Calculated properties

When Fe2NiAu3 [Fd-3m, cubic] is calculated with PBE, the largest spin moment on one atom is 2.770 μB.

We ran PET-MAD-S 1.6 (machine-learned potential) on Cs2ZrF4Br2 [P4/mmm, tetragonal] and found that its lowest optical phonon at the zone centre (negative if imaginary) is 36.66 cm⁻¹.

We ran PET-MAD-S 1.6 (machine-learned potential) on YAg2ScH8 [I-4, tetragonal] and found that its lowest optical phonon at the zone centre (negative if imaginary) is 53.51 cm⁻¹.

We ran GFN1-xTB (tight binding) on Ge2C3 [R3m] (-1.5% biaxial strain in the (0001) plane) and found that its density of states within about 0.2 eV of the Fermi level is 0.133 states/eV per atom.

When B2 MgLa ((001)-plane biaxial strain: -2%) is calculated with PBE+D3(BJ), the volume is 29.1 Å³/atom. Experimentally, unstrained MgLa (Pm-3m) has a volume of 31.05 Å³/atom (diffraction).

When MgHgZnTe3 [P3m1, trigonal] ((0001)-plane biaxial strain: -4.5%) is calculated with GW (G0W0@PBE), the calculated smallest direct gap is 0.792 eV.

When NbVN2 [Pmmn, orthorhombic] is calculated with PBE, the volume is 9.8 Å³/atom.

We ran GW (G0W0@PBE) on β-GaSe ((0001)-plane biaxial strain: +2.4%) (remark: doubtful: the result may have an error that comes from the set-up or the analysis) and found that its calculated band gap is 1.04 eV. Experiment gives unstrained GaSe (hexagonal, P63/mmc) a band gap of 2.04 eV.

When InGaAlP3 [Imm2, orthorhombic] is calculated with PBEsol, the lattice constant a is 3.947 Å, the lattice constant b is 3.954 Å, the lattice constant c is 16.82 Å, the density is 3.852 g/cm³ and the mean distance to the nearest neighbour is 2.397 Å.

When Au2AgGe [P-6m2, hexagonal] is calculated with PBE, the density of states within about 0.2 eV of the Fermi level is 0.440 states/eV per atom and the mean Fermi velocity is 8.354 10⁵ m/s.

We ran r2SCAN on LaSc2RuO6 [R3, rhombohedral] (+4.5% [0001]/[1-100] shear strain) and found that its largest spin moment on one atom is 0.624 μB.

We ran PBE on PbCdSe2 [R3m, rhombohedral] and found that its hole mass (harmonic mean over directions) is 0.633 m_e.

We ran PET-MAD-S 1.6 (machine-learned potential) on V2NbN3 [P-6m2] and found that its energy of formation is -1.33 eV/atom.

When MoSiC2 [R3m, rhombohedral] is calculated with PET-MAD-S 1.6 (machine-learned potential), the lowest optical phonon at the zone centre (negative if imaginary) is 175.4 cm⁻¹.

We ran LDA on TiSiO4 [F-43m, cubic] (remark: doubtful) and found that its hole mass (harmonic mean over directions) is 1.541 m_e.

We ran PBEsol on MgZnTe2 [Pmn21] and found that its density is 4.678 g/cm³, its mean distance to the nearest neighbour is 2.670 Å, its lattice constant a is 4.393 Å, its lattice constant b is 7.736 Å, its lattice constant c is 7.204 Å and its mean distance from the Te site to its 4 nearest neighbours is 2.711 Å.

We ran EAM (force field) on B2 AlNi [Pm-3m, cubic] ((111)-plane biaxial strain: +4.5%) and found that its volume is 12.2 Å³/atom. Experimentally, unstrained AlNi (Pm-3m) has a volume of 11.96 Å³/atom (diffraction).

When TiAgGa2 [Fm-3m, cubic] is calculated with SCAN, the density of states within about 0.2 eV of the Fermi level is 0.561 states/eV per atom, the mean Fermi velocity is 4.627 10⁵ m/s, the spin polarisation near the Fermi level is 35.33 % and the largest spin moment on one atom is 0.961 μB.

When FeAl2O4 [Fd-3m] (+1% uniaxial strain along [110]) is calculated with MACE-MPA-0 (machine-learned potential), the energy relative to the unstrained cell is 0.590 meV/atom and the uniaxial stress, positive in tension is 1.901 GPa.

We ran r2SCAN on HfZr3Ti2N6 [Amm2, orthorhombic] ((001)-plane biaxial strain: -1.5%) and found that its volume is 11.0 Å³/atom.

When a freestanding sheet of Ge4NBr4Cl is calculated with HSE06@PBE, the calculated band gap is 3.00 eV.

When Cd2SeSO6 [Pm, monoclinic] is calculated with PBEsol, the energy of formation is -1.13 eV/atom.

When In6P5As [P3m1] is calculated with PBEsol, the shear modulus (Hill average) is 31.33 GPa, the Young's modulus (Hill average) is 80.96 GPa, the elastic constant C11 is 113.7 GPa, the elastic constant C12 is 44.32 GPa and the elastic constant C13 is 36.85 GPa.

When TiNi15Al4 [P4/mmm, tetragonal] ((110)-plane biaxial strain: -0.75%) is calculated with PBEsol, the volume is 10.8 Å³/atom.